First-principles data

We ran rev-vdW-DF2 on trigonal tungsten tin selenide WSnSe₄ (P3m1) and found that its lattice parameter a is 3.628 Å, its c-axis lattice parameter is 12.42 Å, its volumetric mass density is 7.250 g/cm3 and its mean nearest-neighbor separation is 2.641 Å.
When delafossite CuTaN₂ (R3̄m) is calculated with MACE-MPA-0+D3(BJ) (machine-learned potential), the volume is 12.5 Å^3/atom. In the lab, it shows a volume of 12.38 Å³/atom (293 K, diffraction).
We ran r2SCAN+D3(BJ) on monoclinic ordered SnSe₁.₂₅S₀.₇₅ (Cm) (-1% uniaxial strain along [100]) (remark: doubtful) and found that its directionally averaged hole effective mass (harmonic mean) is 0.750 m₀.
We ran PBEsol on B2 AlRh and found that its volume is 13.3 Å^3/atom.
When tetragonal Li-Ca-Mg compound LiCaMg₂ (P4/mmm) is calculated with PBE+D3(BJ) (remark: doubtful), the mean density of states in a window of roughly ±0.2 eV centred on EF is 0.551 states/eV per atom.
We ran r²SCAN on monoclinic Al₅PAs₂Sb₂ (Cm) (remark: doubtful: it includes the strain energy of another functional's geometry) and found that its formation enthalpy is -0.47 eV atom⁻¹.
We ran PET-OMat-S (machine-learned potential) on tetragonal ordered PbS₀.₈Se₀.₂ (I4̄m2) (remark: without LO-TO splitting) and found that its highest optical phonon frequency at Γ is 219 cm-1.
When YNbO4 (Pmc21) is calculated with PBE, the formation enthalpy is -3.05 eV atom⁻¹.